First-principles data

formula & space group & experimental value & functional & result \\
\hline
orthorhombic BaFeON & Cmcm & - & r²SCAN+rVV10 & magnetic moment 0.0 Bohr magnetons per atom \\
orthorhombic GdNiIn$_{2}$ & Cmcm & - & DFT (r2SCAN) & largest atomic magnetic moment 7.14 μ_B; μ$_{0M}$ 1.03 T; Fermi-level spin polarization magnitude 32 %; lowest energy among non-FM spin configurations, referenced to FM 15 meV per magnetic atom \\
tetragonal Ti$_{3}$Ta$_{2}$Tc$_{3}$ & P4mm & - & PET-MAD, harmonic (on a structure that the potential relaxed and DFT didn't) & lowest Γ-point optical phonon frequency from a machine-learned potential (negative if imaginary) 59 1/cm; highest Γ-point phonon frequency without LO-TO splitting (machine-learning potential) 288 1/cm; phonon ω$_{min}$ over cell-doubling q (ML potential, < 0 if imaginary) 23 1/cm; largest imaginary phonon frequency from a machine-learning potential (given as negative, 0 if none) 0 1/cm; phonon ω$_{max}$ (MLIP) 289 1/cm; first moment of the normalised phonon DOS from a machine-learned potential 180 1/cm \\
hexagonal CaTeO$_{3}$ & P6$_{3}$mc & CaTeO3 (P-1): volume = 16.45 Å³/atom (275 K, diffraction) & DFT-PBE & volume 20 Å^3/atom \\